{"formula": "Na2Ba2In", "sg": "I4/mmm", "xc": "DFT (r2SCAN)", "volume [Å³ per atom]": 43.2}
{"formula": "LiGeSbSe3", "sg": "P1", "xc": "r2SCAN+rVV10", "volume [Å³ per atom]": 23.4}
{"formula": "CdIrO6Sr3", "sg": "#167", "xc": "DFT (r2SCAN)", "volume [Å³ per atom]": 14.2}
{"formula": "AuBO4Zn2", "sg": "#121", "xc": "hybrid DFT (HSE06)", "volume [Å³ per atom]": 10.6}
{"formula": "F6MgMo", "sg": "#148", "xc": "DFT (r2SCAN)", "volume [Å³ per atom]": 13.3}
{"formula": "Br2ClINb", "sg": "#12", "xc": "r2SCAN+rVV10", "volume [Å³ per atom]": 30.0}
{"formula": "GaRhTa", "sg": "#189", "xc": "DFT (r2SCAN)", "volume [Å³ per atom]": 15.2}
{"formula": "B2BaHfO6", "sg": "#167", "xc": "DFT (r2SCAN)", "volume [Å³ per atom]": 13.0, "experimental value": "B2BaHfO6 (R3c): volume 13.00 Å³/atom (295 K, diffraction)"}